DFT results

GGA-PBEsol gives the point defect Cu_{Li} (next to 2 Fe, 4 Li and 4 N) in FeLi3N2 (No. 15) (1 in every 12 substituted) a density of states within about 0.4 eV of the Fermi level of 0.388 states/eV per atom, a spin polarisation near the Fermi level of -28.91 %, a net spin moment of the cell of 3.293 μB and a largest spin moment on one atom of 0.877 μB.
When TiO2 (P42/mnm) is measured, the volume is 10.39 Å³/atom (300 K, diffraction). r²SCAN+D3(BJ)-ATM gives rutile (TiO2) a volume of 10.3 Å³/atom.
GGA-PBE predicts that the point defect V_{Sc} (q = 0) (site 1 of 2) in In3Sc4N7 (No. 12) (42-atom simulation cell) has a largest spin moment on one atom of 0.245 μB.
GGA-PBE gives the TaLiO3(010) surface (No. 63) (3.8 Å thick film) a surface energy of 3.10 J/m2.
PBE0@PBE predicts that the HfO2(001) surface (No. 61) (10.1 Å thick film) has an ionization potential of 8.82 eV.
GGA-PBEsol gives the point defect S_{i} (q = 0) in ZnCd6S7 (No. 1) (pure-element reservoirs, 28-atom supercell) a formation energy of 1.44 eV.
PBE+rVV10L gives a 2D sheet of 1T-SnSe2 (number of layers: 2) an ionization potential of 5.96 eV.
GGA-PBEsol predicts that ordered HgTe0.25Se0.75 (No. 215) (remark: doubtful) has a formation energy of -0.21 eV/atom.
GGA-PBEsol predicts that Al substituting for Se in K2CdSe2O6 (R-3m) (1 in 8) has a net spin moment of the cell of 1 μB and a largest spin moment on one atom of 0.155 μB.
GGA-PBEsol gives the CdAg3(0001) surface (No. 194) (7.2 Å thick film) a mean distance to the nearest neighbour of 2.888 Å, a distance between the film's outermost nuclei of 5.065 Å and a shortest distance between two atoms of 2.884 Å.
GGA-PBEsol gives the ordered Zr0.5Ti0.5Si(010) surface (No. 26) (5.1 Å thick film) a work function of 3.98 eV.
GGA-PBE gives the AuPd(100) surface (No. 129) (4.3 Å thick film) a mean distance to the nearest neighbour of 2.745 Å, a distance between the film's outermost nuclei of 2.900 Å and a shortest distance between two atoms of 2.620 Å.
DFT-LDA predicts that a neutral Ca vacancy in Sr2CaF6 (P-3m1) (36-atom cell) has a mean outward shift of the defect site's first shell of neighbours of 0.186 Å and a largest shift of a host atom of 0.224 Å.
GGA-PBE gives a neutral Fe vacancy (9-fold site) in tetragonal Fe2As (P4/nmm) (24-atom cell, As-rich) a formation energy of -0.29 eV.
GGA-PBEsol predicts that the point defect Pb_{Ga} in GaN (1 in every 18 substituted) has a lattice constant a of 3.215 Å, a lattice constant c of 5.251 Å, a mean distance from the doped site to its 4 nearest neighbours of 2.237 Å and a change in volume per atom of 3.255 %.
DFT-LDA gives the point defect Br_{S} in TiSSe (No. 164) (1 in every 8 substituted) (remark: doubtful: it includes the strain energy of another functional's geometry) a substitution energy of -0.40 eV.